Q: What does PBEsol give for Zn at the In position (Zn(In)) (3-fold site) in In₂CTe (R3m, No. 160) (25% Zn)?
A: The a is 3.806 Å, the lattice parameter c is 21.80 Å, the average bond length at the dopant site (3 nearest neighbors) is 2.204 Å and the volumetric strain based on volume per atom is -6.525 %.

Q: What does PBE give for Cd at the In position (Cd(In)) in CuAu-ordered In₀.₅Ga₀.₅Sb (25% Cd)?
A: The a is 4.514 Å, the lattice parameter c is 6.466 Å, the average bond length at the dopant site (4 nearest neighbors) is 2.802 Å and the volumetric strain based on volume per atom is -0.831 %.

Task: estimate the PBE+D3(BJ) result for ordered TiS₁.₅Se₀.₅ (Cm, No. 8).
Answer: a 11.84 Å, b-axis length 3.338 Å, lattice parameter c 5.784 Å, calculated density 3.990 g/cm^3, mean nearest-neighbour distance 2.433 Å and angle β between the conventional lattice vectors a and c 99.34 deg

Task: estimate the LDA result for Cd₃SeTe₂ (P3m1, No. 156).
Answer: a 4.429 Å, lattice parameter c 10.82 Å, calculated density 6.063 g/cm^3, mean nearest-neighbour distance 2.680 Å and smallest interatomic separation 2.599 Å

Task: estimate the LDA result for NaNCO (R3m, No. 160).
Answer: a 3.462 Å, lattice parameter c 14.95 Å, calculated density 2.086 g/cm^3, mean nearest-neighbour distance 1.488 Å and smallest interatomic separation 1.183 Å
Experimentally, it has a = 3.576, c = 15.1 Å and a density of 1.937 g/cm³ (F5_1 type).

Task: estimate the PBE+D3(BJ) result for ordered HfS₁.₅Se₀.₅ (P3m1, No. 156).
Answer: a 3.640 Å and lattice parameter c 11.68 Å

Q: What does r²SCAN give for Ga at the In position (Ga(In)) in ordered NiAl₀.₇₅In₀.₂₅ (Im3̄m, No. 229) (1 in 4)?
A: The a is 5.838 Å, the average bond length at the dopant site (8 nearest neighbors) is 2.449 Å and the volumetric strain based on volume per atom is -1.803 %.

Q: What does PBE give for Hg substituting for Al (next to 8 Al and 4 Ta) in TaNbAl6 (P4/mmm) (1 in 24)?
A: The a is 3.876 Å, the lattice parameter c is 8.637 Å, the average bond length at the dopant site (12 nearest neighbors) is 2.885 Å and the volumetric strain based on volume per atom is 1.575 %.

Task: estimate the r²SCAN result for Ag at the Cd position (Ag(Cd)) (next to 3 S and 3 Se) in Cd₄Mg₂S₃Se₃ (P3̄m1, No. 164) (8.33% Ag).
Answer: a 3.863 Å, lattice parameter c 19.21 Å, average bond length at the dopant site (6 nearest neighbors) 2.796 Å and volumetric strain based on volume per atom -0.424 %

Task: estimate the PBE result for Pt5CdAs (P4/mmm).
Answer: a 4.021 Å and lattice parameter c 7.274 Å

Task: estimate the PBE+D3(BJ) result for Br at the S position (Br(S)) (site 3 of 3) in NbWS₃Se (P3m1, No. 156) (8.33% Br).
Answer: a 3.262 Å, lattice parameter c 12.09 Å, average bond length at the dopant site (3 nearest neighbors) 2.597 Å and volumetric strain based on volume per atom -0.005 %

Q: What does PBE give for M'-type yttrium tantalate?
A: The a is 5.148 Å, the b-axis length is 5.539 Å, the lattice parameter c is 5.335 Å, the calculated density is 7.335 g/cm^3, the mean nearest-neighbour distance is 1.991 Å and the angle β between the conventional lattice vectors a and c is 96.46 deg.
Measurements on it find a = 5.11, c = 5.292 Å (XRD, on the paper's own axes). Measurements on YTaO4 (M' monoclinic, P2/c) find a density of 7.55 g/cm³ (lightly doped phosphor).

Task: estimate the PBE result for ordered In₀.₂Ga₀.₈P₀.₄As₀.₆ (R3m, No. 160).
Answer: a 4.054 Å and lattice parameter c 49.89 Å

Q: What does r²SCAN give for N at the C position (N(C)) (next to 2 Si and 2 Sn) in Sn₄Si₄C₅Ge₃ (Pm, No. 6) (1 in 10)?
A: The a is 6.332 Å, the b-axis length is 3.501 Å, the lattice parameter c is 12.28 Å, the average bond length at the dopant site (4 nearest neighbors) is 2.177 Å and the volumetric strain based on volume per atom is 0.234 %.

Task: estimate the PBE+D3(BJ) result for Nb2O3Se (P3m1).
Answer: a 3.065 Å, lattice parameter c 10.46 Å, calculated density 6.099 g/cm^3, mean nearest-neighbour distance 2.172 Å and mean separation ⟨d⟩ between niobium and its 3 closest neighbors 2.084 Å

Q: What does PBE give for As at the Ge position (As(Ge)) (next to 2 Ni, 3 Pd and 1 Pt) in PtPd₂NiGe₄ (Pm, No. 6) (12.5% As)?
A: The a is 5.701 Å, the b-axis length is 3.640 Å, the lattice parameter c is 6.205 Å, the average bond length at the dopant site (6 nearest neighbors) is 2.568 Å and the volumetric strain based on volume per atom is 0.786 %.

Q: What does r²SCAN give for Zn at the Ga position (Zn(Ga)) in Li₂AuGa (F4̄3m, No. 216) (1 in 8)?
A: The a is 6.163 Å, the average bond length at the dopant site (8 nearest neighbors) is 2.682 Å and the volumetric strain based on volume per atom is 0.008 %.

Task: estimate the r²SCAN result for hexagonal cadmium telluride.
Answer: a 4.632 Å, lattice parameter c 7.597 Å, calculated density 5.647 g/cm^3, mean nearest-neighbour distance 2.840 Å and smallest interatomic separation 2.840 Å
In experiments on CdTe (P63mc), a = 4.57, c = 7.47 Å (wurtzite, 298 K) and the density is 5.9 g/cm³ (wurtzite, 300 K).

Task: estimate the r²SCAN result for N at the O position (N(O)) in silver monoxide (P4₂/mmc, No. 131) (25% N).
Answer: a 3.208 Å, lattice parameter c 5.526 Å, average bond length at the dopant site (4 nearest neighbors) 2.086 Å and volumetric strain based on volume per atom -2.049 %

Task: estimate the PBE result for C15 SrIr₂.
Answer: a 7.751 Å
When it is measured, a = 7.7 Å (C15).

Task: estimate the PBEsol result for Si5GeSn4 (R3m).
Answer: a 4.179 Å and lattice parameter c 51.11 Å

Q: What does PBE give for Sn at the Ga position (Sn(Ga)) in GaBP₂ (P4̄m2, No. 115) (1 in 8)?
A: The a is 3.513 Å, the lattice parameter c is 5.230 Å, the average bond length at the dopant site (4 nearest neighbors) is 2.467 Å and the volumetric strain based on volume per atom is 1.458 %.

Task: estimate the PBEsol result for LiIr (P-6m2).
Answer: a 2.639 Å, lattice parameter c 4.396 Å, calculated density 12.48 g/cm^3, mean nearest-neighbour distance 2.639 Å and smallest interatomic separation 2.639 Å
Measurements on it find a = 2.65, c = 4.399 Å (hexagonal, isostructural to LiRh (P-6m2), powder XRD).

Task: estimate the PBE result for Pb at the Ga position (Pb(Ga)) (site 3 of 4) in Ga₆P₅As (R3, No. 146) (1 in 12).
Answer: a 6.858 Å, lattice parameter c 19.53 Å, average bond length at the dopant site (4 nearest neighbors) 2.704 Å and volumetric strain based on volume per atom 3.865 %

Q: What does PBE give for ordered Hf₀.₅Ti₀.₅O₂ (P4̄2₁m, No. 113)?
A: The a is 4.763 Å, the lattice parameter c is 6.214 Å, the calculated density is 6.841 g/cm^3, the mean nearest-neighbour distance is 1.986 Å and the smallest interatomic separation is 1.947 Å.
When Hf0.5Ti0.5O2 (Pbcn) is measured, the density is 7.21 g/cm³.

Task: estimate the PBE result for As at the Sb position (As(Sb)) in potassium tetraselenoantimonate (R3c, No. 161) (1 in 4).
Answer: a 11.73 Å, lattice parameter c 13.57 Å, average bond length at the dopant site (4 nearest neighbors) 2.369 Å and volumetric strain based on volume per atom -0.745 %

Q: What does PBEsol give for ordered Ta₀.₅Nb₀.₅P (Pc, No. 7)?
A: The a is 4.688 Å, the b-axis length is 4.688 Å, the lattice parameter c is 6.111 Å, the calculated density is 8.992 g/cm^3, the mean nearest-neighbour distance is 2.513 Å and the angle β between the conventional lattice vectors a and c is 112.6 deg.

Task: estimate the PBE result for titanium aluminide (P6̄m2, No. 187).
Answer: a 2.880 Å, lattice parameter c 4.645 Å, calculated density 3.725 g/cm^3, mean nearest-neighbour distance 2.856 Å and smallest interatomic separation 2.856 Å
In the lab, TiAl (P4/mmm) shows a density of 3.8 g/cm³ (given as specific gravity).

Q: What does r²SCAN give for ordered WSi₁.₅Ge₀.₅ (Amm2, No. 38)?
A: The a is 4.585 Å, the b-axis length is 4.585 Å and the lattice parameter c is 7.896 Å.

Q: What does rev-vdW-DF2 give for PbSnS₃ (R3m, No. 160) (under +0.8% of biaxial strain in the (0001) plane (on the ordered crystal's own axes))?
A: The a is 3.858 Å and the lattice parameter c is 28.44 Å.

Q: What does PBE give for Sc₅InN₆ (Cmmm, No. 65)?
A: The a is 4.552 Å, the b-axis length is 13.67 Å and the lattice parameter c is 4.552 Å.

Task: estimate the rev-vdW-DF2 result for Cl at the Se position (Cl(Se)) in ordered W₀.₅Mo₀.₅Se₀.₅Te₁.₅ (P3m1, No. 156) (1 in 4).
Answer: a 3.480 Å, lattice parameter c 13.78 Å, average bond length at the dopant site (3 nearest neighbors) 2.546 Å and volumetric strain based on volume per atom -0.064 %